Simulation summary

[DFT (r2SCAN)] BaNiGe (Pnma): volume = 25 Å³ per atom [experimental value: volume 25.03 Å³/atom (293 K, diffraction)]
[SevenNet-l3i5 (machine-learned potential)] orthorhombic LaInO3 (Pnma, orthorhombic): volume = 14 Å³ per atom [experimental value: volume 13.97 Å³/atom (295 K, diffraction)]
[SevenNet-l3i5 (machine-learned potential)] ScNbBi (Fmmm): volume = 23 Å³ per atom
[rev-vdW-DF2] ordered Zr0.5Ti0.5Te0.75SeS0.25 (Pm, monoclinic): volume = 25 Å³ per atom
[DFT (LDA)] ordered Hf0.5Zr0.5Cl2Br2 (P2, monoclinic): volume = 27 Å³ per atom
[DFT (r2SCAN)] Ca3WN3 (P63/m): volume = 18 Å³ per atom
[PET-MAD-S 1.6 (machine-learned potential)] ordered Sb3Te1.5Se0.5 (Pm, monoclinic): volume = 31 Å³ per atom
[OFR2] vacancy-ordered double perovskite Rb2SnBr6: volume = 33 Å³ per atom
[hybrid DFT (HSE06)] AlGa5Si6P6 (Cm, monoclinic): volume = 20 Å³ per atom
[r2SCAN+D3(BJ)] ordered AgBr0.5I0.5 (P6_3mc, hexagonal): volume = 30 Å³ per atom
[PET-OMat-S (machine-learned potential)] Ga4PBi3 (P-43m, cubic): volume = 30 Å³ per atom
[MS-PBEl] La6CoRhC8 (P-1, triclinic): volume = 17 Å³ per atom